{"formula": "brookite TiO2", "case": "-1.5% biaxial strain parallel to (100)", "experiment": "unstrained TiO2 (P42/mnm): highest zone-centre phonon = 828 cm⁻¹ (300 K, polarised Raman)", "xc": "PBE", "remark": "without LO-TO splitting", "highest zone-center phonon frequency [cm-1]": 844}
{"formula": "hexagonal ordered CaS0.5Te0.5", "sg": "P-6m2, hexagonal", "xc": "LDA", "remark": "without LO-TO splitting", "highest zone-center phonon frequency [cm-1]": 261}
{"formula": "hexagonal TiGe", "sg": "P63/mmc, hexagonal", "xc": "PET-OMat-S (machine-learned potential)", "remark": "without LO-TO splitting", "highest zone-center phonon frequency [cm-1]": 314}
{"formula": "Sc5InN6", "sg": "C2/m", "xc": "PET-OMAD-S (machine-learned potential)", "remark": "without LO-TO splitting", "highest zone-center phonon frequency [cm-1]": 639}
{"formula": "tetragonal ordered Sc0.5In0.5N", "sg": "P4/mmm, tetragonal", "case": "+1.2% [110] uniaxial strain", "xc": "PBE", "remark": "without LO-TO splitting", "highest zone-center phonon frequency [cm-1]": 501}
{"formula": "WS2", "case": "sheet, +1.5% biaxial strain in its plane", "xc": "GFN1-xTB (tight binding)", "remark": "without LO-TO splitting", "highest zone-center phonon frequency [cm-1]": 440}
{"formula": "cubic Sr2ZrPbO6", "sg": "Fm-3m, cubic", "xc": "PBEsol", "remark": "without LO-TO splitting", "highest zone-center phonon frequency [cm-1]": 797}
{"formula": "monoclinic ZrSnS4", "sg": "P2/m, monoclinic", "case": "pressurized to 1.5 GPa", "xc": "LDA", "remark": "without LO-TO splitting", "highest zone-center phonon frequency [cm-1]": 340}